r²SCAN gives ordered InSnI0.5Br2.5 (Cm) a formation energy of -0.85 eV/atom.
PBEsol gives HfSiO4 (P4/nbm) (remark: doubtful: two programs disagree under PBEsol) a formation energy of -3.13 eV/atom. In experiments on HfSiO4 (hafnon (zircon structure), I41/amd), the formation enthalpy is -2050.6 kJ/mol (298 K, drop solution calorimetry).
rMS-RPBEl predicts that Ti2NbIn (Fm-3m) has a formation energy of -0.14 eV/atom.
PBEsol predicts that Ti3Cu (P4/mmm) has a formation energy of -0.07 eV/atom.
r²SCAN+D3(BJ) gives Ga4Al3As3Sb4 (R3m) a formation energy of -0.30 eV/atom.
PBEsol predicts that LaAuO2 (R-3m) has a formation energy of -2.19 eV/atom.
LDA predicts that AuCuHgSiS4 (I-4) has a formation energy of -0.41 eV/atom.
PBEsol predicts that LaIrGe2Si (I4mm) has a formation energy of -0.80 eV/atom.
PBEsol gives CuAl2PS2 (I-4m2) a formation energy of -0.74 eV/atom.
MS-PBEl gives NbSi3CGe3 (R3m) (remark: doubtful: it includes the strain energy of another functional's geometry) a formation energy of 0.25 eV/atom.
LAK gives Zr2ReRh (P4/mmm) (remark: doubtful: it includes the strain energy of another functional's geometry) a formation energy of -0.64 eV/atom.
PET-MAD-S 1.6 (machine-learned potential) predicts that V3Cu2 (I4/mmm) has a formation energy of 0.02 eV/atom.
LAK gives Sc2ZrRu3Si3 (Amm2) a formation energy of -0.97 eV/atom.
PET-OMAD-S (machine-learned potential) predicts that ordered GaP0.5As0.25Sb0.25 (P-42m) has a formation energy of -0.27 eV/atom.
PBEsol gives ordered Ga0.25In0.75N (R-3m) a formation energy of 0.09 eV/atom.
rVV10 gives W2SnSe5Te (Cm) a formation energy of -0.19 eV/atom.
PET-OMat-S (machine-learned potential) predicts that La2Al2SeS3 (Pm) has a formation energy of -1.42 eV/atom.
LDA gives AlNbO4 (P21212) a formation energy of -3.09 eV/atom.
AM05 gives SrZn4Si3 (P4/mmm) (remark: doubtful: it includes the strain energy of another functional's geometry) a formation energy of -0.18 eV/atom.
r²SCAN+D3(BJ)-ATM predicts that TiSi5C6 (P3m1) has a formation energy of -0.32 eV/atom.
LDA predicts that TaMo5 (Cmmm) (remark: doubtful: it includes the strain energy of another functional's geometry) has a formation energy of -0.07 eV/atom.
HSE06 gives Cu2AlBSe4 (I-4) a formation energy of -0.51 eV/atom.
HSE06 gives ordered HgS0.4Se0.6 (R3m) a formation energy of -0.28 eV/atom.
PBEsol gives Li2BaSe2 (P-3m1) a formation energy of -1.55 eV/atom.
rVV10 gives ordered Hf0.5Ti0.5S2 (C2/c) a formation energy of -1.56 eV/atom.
AM05 predicts that ordered In0.25Al0.75P0.75Sb0.25 (Pmm2) has a formation energy of -0.30 eV/atom.
SevenNet-0 (machine-learned potential) predicts that Sr2ZnTeO6 (C2/m) has a formation energy of -2.04 eV/atom.
HSE06 predicts that NaCl-type MgSe (remark: doubtful: it includes the strain energy of another functional's geometry) has a formation energy of -1.40 eV/atom. Experimentally, MgSe (Fm-3m) has a formation enthalpy of -293 kJ/mol, or -1.52 eV/atom (powder, tabulated experimental enthalpy).
PBEsol+SOC predicts that In6AsSb5 (P3m1) (remark: doubtful: it includes the strain energy of another functional's geometry) has a formation energy of -0.08 eV/atom.
RPA@r²SCAN predicts that NaIH6 (R-3m) (remark: doubtful: it includes the strain energy of another functional's geometry) has a formation energy of 0.87 eV/atom.
r²SCAN predicts that SrCaS2 (R-3m) has a formation energy of -2.45 eV/atom.
HSE06 gives B2Al4AsSb5 (P3m1) a formation energy of 0.03 eV/atom.